HfVGe (I4/mmm): theory against experiment

Lattice constant c: measured: 14.34 Å | calculated: GGA-PBE 14.42 Å
Lattice constant a: measured: 3.725 Å (powder X-ray diffraction) | calculated: GGA-PBE 3.723 Å